{"compound": "TaMo3Se6Te2", "space_group": "Cm", "system": "uniaxial strain ∥ [100]: +1%", "method": "rVV10", "cell volume per atom [Å^3/atom]": 23}
{"compound": "Ir3InB", "space_group": "R-3m", "method": "DFT (PBEsol)", "cell volume per atom [Å^3/atom]": 14}
{"compound": "Ni2Cu2Al3", "space_group": "I4mm", "method": "hybrid DFT (HSE06)", "cell volume per atom [Å^3/atom]": 12}
{"compound": "CsAu2As", "space_group": "Cmcm", "method": "DFT-LDA", "cell volume per atom [Å^3/atom]": 31}
{"compound": "Fe8Co3Pt2Ni3", "space_group": "Amm2", "system": "-1.6% biaxial strain parallel to (100)", "method": "PET-OMat-S (machine-learned potential)", "cell volume per atom [Å^3/atom]": 12}
{"compound": "CsVCl3 (cesium vanadium trichloride)", "space_group": "P6_3/mmc", "method": "N12", "remark": "doubtful: the run may have ended in a false, metastable or unconverged electronic or spin state", "cell volume per atom [Å^3/atom]": 27, "lab value": "volume 26.79 Å³/atom (diffraction)"}
{"compound": "Ge5Se6", "space_group": "R-3m", "method": "vdW-DF2", "remark": "doubtful: it relaxed to a cell whose proportions differ from the given one's by over 8%", "cell volume per atom [Å^3/atom]": 28}
{"compound": "Cd3ZnS4", "space_group": "R-3m", "system": "4 GPa", "method": "SCAN", "cell volume per atom [Å^3/atom]": 18}
{"compound": "Bi2Se3 (bismuth(III) selenide)", "space_group": "C2/m", "system": "2 GPa", "method": "r²SCAN+D3(BJ)", "cell volume per atom [Å^3/atom]": 27, "lab value": "Bi2Se3 (R-3m) at ambient pressure: volume 28.38 Å³/atom (diffraction)"}
{"compound": "Cu3PSe4 (copper selenophosphate)", "space_group": "Pmn2_1", "system": "uniaxial strain ∥ [100]: +1%", "method": "DFT (r2SCAN)", "cell volume per atom [Å^3/atom]": 20, "lab value": "unstrained Cu3PSe4 (Pmn21): volume 20.45 Å³/atom (diffraction)"}
{"compound": "Zr6GaP2", "space_group": "P-62m", "system": "+3% biaxial strain parallel to (0001)", "method": "PET-OMat-S (machine-learned potential)", "cell volume per atom [Å^3/atom]": 20}
{"compound": "BeHg3SeTe3", "space_group": "Amm2", "system": "at 2 GPa", "method": "DFT (PBEsol)", "cell volume per atom [Å^3/atom]": 29}
{"compound": "HfRh", "space_group": "P4/mmm", "method": "PET-MAD-S 1.6 (machine-learned potential)", "cell volume per atom [Å^3/atom]": 17, "lab value": "HfRh (Pm-3m): volume 16.80 Å³/atom (diffraction)"}
{"compound": "CoSb2-type iridium pernitride", "system": "-0.75% biaxial strain parallel to (100)", "method": "hybrid DFT (HSE06)", "cell volume per atom [Å^3/atom]": 9}
{"compound": "Zr8V", "space_group": "I4/mmm", "system": "+1.5% biaxial strain in the (001) plane", "method": "PET-OMat-S (machine-learned potential)", "cell volume per atom [Å^3/atom]": 22}
{"compound": "CeAu2Ga2", "space_group": "I4/mmm", "method": "PET-OMat-S (machine-learned potential)", "cell volume per atom [Å^3/atom]": 21}